{"formula": "Ti2NF2 MXene", "xc": "r²SCAN", "mass per unit volume [g/cm³]": 4.36, "cohesive energy [eV/atom]": 5.90, "density of states at the Fermi level [per eV per atom]": 0.261}
{"formula": "AlAu3Pd4", "sg": "C2/m", "xc": "r²SCAN", "shear modulus of elasticity [GPa]": 31, "Young's modulus [GPa]": 86}
{"formula": "Pt7ScCa2As3", "sg": "I-4m2", "xc": "r²SCAN", "shear modulus of elasticity [GPa]": 48, "Young's modulus [GPa]": 129}
{"formula": "Ba3SeO6", "sg": "R-3", "xc": "HSE", "calculated VBM–CBM gap [eV]": 4.8}
{"formula": "Hg2Gd", "sg": "P6/mmm", "xc": "r²SCAN", "mass per unit volume [g/cm³]": 12.82, "decomposition energy (negative if stable) [meV/atom]": -36, "cohesive energy [eV/atom]": 2.14, "density of states at the Fermi level [per eV per atom]": 0.52}
{"formula": "Sm2(SeO3)3", "sg": "P-1", "xc": "r²SCAN+D4", "mass per unit volume [g/cm³]": 5.46, "decomposition energy (negative if stable) [meV/atom]": -28}
{"formula": "NbTi3N4", "sg": "Pm-3m", "case": "isolated Ga impurity", "xc": "r²SCAN", "solution energy of Ga [eV]": 0.87, "enthalpy of solution of Ga at saturation [eV]": 1.15, "ΔV_rel(Ga) [Å³]": -2.6}
{"formula": "beta-divanadium nitride", "sg": "P-31m", "experiment": "formation enthalpy -264.5 kJ/mol, or -0.9138 eV/atom (298 K)", "xc": "r²SCAN", "E_f [eV/atom]": -1.1}
{"formula": "ZnCd2Se3", "sg": "Imm2", "xc": "HSE06 with spin-orbit coupling", "CBM k-linear spin-splitting strength (HSE06+SOC) [eV Å]": 0.01, "Rashba character of the spin texture around the conduction band minimum in HSE06 [%]": 0.00, "valley splitting Δv of the valence band edge at the HSE06 level [meV]": 0.000, "difference between the minimum direct gap and the fundamental gap (HSE06+SOC) [eV]": 0.00}
{"formula": "defect chalcopyrite mercury gallium telluride", "experiment": "density 6.42 g/cm³ (tetragonal defect chalcopyrite type, directly measured density)", "xc": "HSE", "calculated direct gap Eg^dir [eV]": 1.48, "bandgap calculated with spin–orbit coupling (SOC) [eV]": 1.16, "mass per unit volume [g/cm³]": 6.16, "decomposition energy (negative if stable) [meV/atom]": -21}
{"formula": "Ta3TiB4", "sg": "Pmm2", "case": "(110)-oriented surface", "xc": "r²SCAN", "surface energy [J/m^2]": 3.4}
{"formula": "GaIn3Sb4", "sg": "I-42m", "case": "point defect Ge_Sb", "xc": "a hydrogen-like model (on r²SCAN+rVV10's band mass)", "remark": "a hydrogen-like estimate", "defect acceptor level above the VBM (DD-RSH-CAM) [eV]": 0.02, "distance of the deepest charge transition level from the closer band edge, calculated with DD-RSH-CAM [eV]": 0.02}
{"formula": "lithium cyanide (LiCN)", "sg": "Pnma", "experiment": "density 1.0755 g/cm³ (orthorhombic)", "xc": "r²SCAN", "mass per unit volume [g/cm³]": 1.04, "decomposition energy (negative if stable) [meV/atom]": 308, "cohesive energy [eV/atom]": 4.99}
{"formula": "Y5Si6", "sg": "Cmmm", "xc": "r²SCAN", "volume [A^3/atom]": 21}
{"formula": "AlRh3Y2", "sg": "R-3m", "case": "(01-12)-oriented surface", "xc": "r²SCAN+rVV10", "surface energy [J/m^2]": 1.9}
{"formula": "AlPd3", "sg": "Pm-3m", "xc": "r²SCAN", "mass per unit volume [g/cm³]": 9.91, "cohesive energy [eV/atom]": 4.57, "density of states at the Fermi level [per eV per atom]": 0.739}
{"formula": "perovskite lanthanum yttrium oxide", "xc": "an estimate of Ce³⁺'s light (r²SCAN+U ΔSCF and a learned potential's force constants)", "estimated Ce³⁺ Stokes shift [eV]": 0.34, "est. emission FWHM per band (Ce³⁺ doublet, 300 K) [meV]": 229}
{"formula": "Al3Pt2La", "sg": "C2/m", "case": "(100)-oriented surface", "xc": "r²SCAN", "surface energy [J/m^2]": 1.4}
{"formula": "LaMg3Rh", "sg": "P21/m", "case": "(011) surface", "xc": "r²SCAN", "E_vac − EF [eV]": 3.0}
{"formula": "La2SnSe5", "sg": "Pbam", "xc": "r²SCAN+rVV10", "E_f [eV/atom]": -1.7}
{"formula": "Ni13In9", "sg": "C2/m", "case": "(023) surface", "xc": "RPBE", "remark": "on (023), next to In and Ni", "RPBE activation energy for N2* dissociation [eV]": 2.70, "RPBE energy barrier for dissociative chemisorption of N2(g) [eV]": 2.30, "dissociative chemisorption energy of N2 with fragments on neighbouring sites at the RPBE level [eV]": 1.62, "DFT-RPBE transition state energy for dissociative chemisorption of N2 [eV]": 2.299}
{"formula": "Hf2ScSb", "sg": "Cmcm", "xc": "GGA-PBEsol", "E_f [eV/atom]": -0.6}
{"formula": "silver gallium telluride (AgGaTe2)", "sg": "I-42d", "xc": "HSE06 with spin-orbit coupling where it matters, averaged at 300 K, over all directions", "average effective mass of holes with the HSE06 hybrid functional [m₀]": 0.36}
{"formula": "FeBi2O6", "sg": "P4_2/mnm", "case": "(103)-oriented surface", "xc": "r²SCAN", "surface energy [J/m^2]": 0.7}
{"formula": "BeBa2N2", "sg": "I4/mmm", "xc": "HSE", "calculated VBM–CBM gap [eV]": 1.7}
{"formula": "CoNiCuS4", "sg": "Imma", "xc": "r²SCAN+rVV10", "E_f [eV/atom]": -0.5}
{"formula": "Ga4Ti2Y", "sg": "I4/mmm", "xc": "GGA-PBEsol", "net magnetization [Bohr magnetons per atom]": 0.0}
{"formula": "Gd3Te4", "sg": "C2/m", "xc": "r²SCAN", "E_f [eV/atom]": -1.7}
{"formula": "Mg2Cd2Te3Se", "sg": "C2", "xc": "HSE", "calculated direct gap Eg^dir [eV]": 2.32}
{"formula": "wurtz-stannite CdLi2SiS4", "case": "(230)-oriented surface", "xc": "r²SCAN", "surface energy [J/m^2]": 0.4}
{"formula": "Bi2Te3O9", "sg": "P2_1/c", "xc": "r²SCAN", "hole polaron level above the VBM [eV]": 1.74, "self-trapping energy for holes [eV]": 0.39}
{"formula": "RhMg2Ca", "sg": "Pnma", "case": "(011)-oriented surface", "xc": "r²SCAN", "surface energy [J/m^2]": 0.8}